Computed values

As measured, PbI2 (P63mc) has an optical gap of 2.58 eV (nanostructure, 3 layers, 3 nm, 4 K, exciton photoluminescence peak wavelength). We ran PBEsol+D3 on a free-standing 2D crystal of 4H-lead iodide (P6_3mc) (4-layer) and found that its computed E_gap is 2.2 eV.

We ran sX-LDA on Fr4RbBr5 (010) (Immm) (10.9 Å thin film) and found that its computed E_gap is 4.5 eV.

When AgZn2AlSe4 (Fmm2) is calculated with PBEsol, the computed E_gap is 1.0 eV.

We ran HSEsol on NaCdPS4 (I-4) and found that its computed E_gap is 3.9 eV.